YScGa2N4 (P4mm) (on the lattice of YScIn2N4) was studied in DFT-PBEsol, where its theoretical minimum direct band gap equals 0.268 eV. Within HSE06+D3(BJ), PF3 (Ama2) (at 1.5 GPa) is found to have a theoretical minimum direct band gap of 7.411 eV. Within DFT-HSE06, Li2TaBiO6 (R3) (+1% biaxial strain in the (0001) plane) is found to have a theoretical minimum direct band gap of 3.208 eV. orthorhombic BaO$_{2}$Zn (Cmcm, no. 63) (+1% biaxial strain in the (010) plane) was studied in DFT-HSE06, where its theoretical minimum direct band gap equals 3.799 eV. hexagonal SiSn (P6$_{3}$mc, no. 186) (at 4 GPa) was studied in GW (G₀W₀@PBE), where its theoretical minimum direct band gap equals 0.775 eV. Within evGW@r2SCAN, monoclinic AuBr$_{4}$K$_{5}$ (C2/m, no. 12) is found to have a theoretical minimum direct band gap of 6.535 eV. tetragonal As$_{4}$CdIn$_{2}$Sn (I$\bar{4}$2m, no. 121) was studied in HISS+SOC, where its theoretical minimum direct band gap equals 0.605 eV and its m$_{h}$* (harmonic average over directions) equals 0.088 m_e. Within LMBJ, rhombohedral SSeW (R3m, no. 160) (at 6 GPa) is found to have a theoretical minimum direct band gap of 1.954 eV. Experiment gives SSeW (alloy, P63/mmc) an optical gap of 1.77 eV (1 layer, micro-photoluminescence peak). Within RS-DDH, rhombohedral F (R$\bar{3}$m, no. 166) (at 6 GPa) is found to have a theoretical minimum direct band gap of 8.502 eV. monoclinic ClFO$_{6}$S$_{2}$Sc$_{2}$ (Pm, no. 6) was studied in DFT-r2SCAN, where its theoretical minimum direct band gap equals 4.242 eV. tetragonal LiO (P4$_{2}$/mnm, no. 136) was studied in DD-RSH-CAM, where its theoretical minimum direct band gap equals 9.135 eV and its median energy of optical transitions equals 15.31 eV. When LiO (P63/mmc) is measured, the optical gap is 3.0 eV (powder, 295 K, UV/Vis diffuse reflectance). monoclinic S$_{2}$Se$_{4}$Sn$_{2}$Ti (C2/m, no. 12) was studied in DFT-r2SCAN (remark: doubtful: the gap is so narrow that the bands may be crossed or inverted), where its theoretical minimum direct band gap equals 0.410 eV. tetragonal Ca$_{2}$H$_{2}$Te (I4/mmm, no. 139) was studied in PBEsol0, where its theoretical minimum direct band gap equals 3.187 eV. Within DFT-r2SCAN, chalcopyrite As$_{2}$MgSi (at 1 GPa) is found to have a theoretical minimum direct band gap of 1.484 eV. Experimentally, As2MgSi (I-42d) at ambient pressure has a band gap of 1.83 eV. Within DFT-r2SCAN, monoclinic Al$_{2}$INaS$_{3}$ (Cm, no. 8) is found to have a theoretical minimum direct band gap of 2.987 eV. Mg5Zn2O7 (I4/mmm) was studied in AM05, where its theoretical minimum direct band gap equals 3.481 eV. Ca2SSe (R3m) (on the lattice of Sr2SSe) was studied in BLYP, where its theoretical minimum direct band gap equals 2.404 eV. Within HSE06+D3(BJ), monoclinic SSe$_{3}$Zr$_{2}$ (Pm, no. 6) is found to have a theoretical minimum direct band gap of 1.349 eV. Within DFT-HSE06, emplectite (BiCuS$_{2}$) (-2.4% uniaxial strain along [001]) is found to have a theoretical minimum direct band gap of 1.416 eV. When unstrained BiCuS2 (Pnma) is measured, the band gap is 1.65 eV (approximate value). orthorhombic GeHf$_{2}$O$_{8}$Ti (C222, no. 21) (on the lattice of Hf2SnGeO8) was studied in GW (G₀W₀@PBEsol), where its theoretical minimum direct band gap equals 4.834 eV. Pb7Se2Te5 (C2/m) was studied in CAM-B3LYP, where its theoretical minimum direct band gap equals 3.304 eV. Within DFT-HSE06, zinc-blende GeSi (+1.2% biaxial strain in the (111) plane) is found to have a theoretical minimum direct band gap of 2.282 eV, an elastic strain energy of 3.922 meV/atom and a half-trace of the in-plane stress tensor (compression negative) of 2.393 GPa. Within BEEF-vdW, rutile (O$_{2}$Ti) is found to have a theoretical minimum direct band gap of 1.811 eV. Experiment gives it a smallest direct gap of 3.2 eV (rutile). Within r2SCAN+SOC, monoclinic Ag$_{2}$CdGeSe$_{2}$Te$_{2}$ (C2, no. 5) (+1% uniaxial strain along [010], other dimensions held) (remark: doubtful: the gap is so narrow that the bands may be crossed or inverted) is found to have a theoretical minimum direct band gap of 0.118 eV.